Si₃Ge₁₁ (R3m) by r²SCAN → formation energy from the elements 0.01 eV/atom
SrSnSSe (Pmm2) by optB88-vdW → formation energy from the elements -1.54 eV/atom
Zr2TiRh (P4/mmm) by PET-OMat-S (machine-learned potential) → formation energy from the elements -0.40 eV/atom
MgZn₃STe₃ (Pmm2) by r²SCAN → formation energy from the elements -0.79 eV/atom
LuScIn2N4 (P2/m) by r²SCAN → formation energy from the elements -1.03 eV/atom
Y₂ZnSi (Amm2) by PBEsol → formation energy from the elements -0.64 eV/atom
SrPd₂As₂ (I4/mmm) by HSE06 → formation energy from the elements -0.92 eV/atom
Lu2Ni2Ga (Immm) by PBEsol → formation energy from the elements -0.61 eV/atom
Zr2Co2FeNi (C2/m) by HSE06 (remark: doubtful) → formation energy from the elements -0.26 eV/atom
LaY₄Ta₂O₁₂ (Cm) by r2SCAN+D3(BJ)-ATM → formation energy from the elements -3.64 eV/atom
W₂RuN (P6̄m2) by r2SCAN+rVV10 → formation energy from the elements -0.14 eV/atom
SrGa₂P₂ (P6₃/mmc) by PBEsol → formation energy from the elements -0.67 eV/atom
CuAl₆ (C2/m) by HSE06 → formation energy from the elements -0.03 eV/atom
ScInGa₂N₄ (Cm) by PBEsol → formation energy from the elements -0.52 eV/atom
Hg₂Zn₃STe₄ (R3m) by PET-OMAD-S+D3(BJ) (machine-learned potential) → formation energy from the elements -0.23 eV/atom
Ta₂O₅ (tantala) (C2/m) by MACE-MPA-0 (machine-learned potential) (remark: doubtful: it relaxed to a cell whose proportions differ from the given one's by over 8%) → formation energy from the elements -2.93 eV/atom; vs experiment: Ta2O5 (phase not stated): formation enthalpy -2100 kJ/mol, or -3.1 eV/atom (298 K)
ZrTi2CuCd2 (I4/mmm) by r2SCAN+D3(BJ)-ATM → formation energy from the elements -0.07 eV/atom
YBr₃ (yttrium bromide) (R3̄) by HSE06+D3(BJ) → formation energy from the elements -2.33 eV/atom; vs experiment: formation enthalpy -845.6 kJ/mol (298 K, solution calorimetry in 4 N HX)
KVBr₆ (F4̄3m) by r²SCAN → formation energy from the elements -1.18 eV/atom
Na₃AlAsP (C2/m) by r2SCAN+D3(BJ)-ATM → formation energy from the elements -0.66 eV/atom
BaZnGa₂Al (I4̄m2) by PET-MAD-S 1.6 (machine-learned potential) → formation energy from the elements -0.43 eV/atom
Y₄In₂O (I4/mmm) by r²SCAN → formation energy from the elements -1.32 eV/atom
Y₂ZrN₃ (I4/mmm) by TPSS (remark: doubtful: it includes the strain energy of another functional's geometry) → formation energy from the elements -1.84 eV/atom
Ga2SeTe2 (R-3m) by r2SCAN+rVV10 (remark: doubtful: it relaxed to a cell whose proportions differ from the given one's by over 8%) → formation energy from the elements -0.27 eV/atom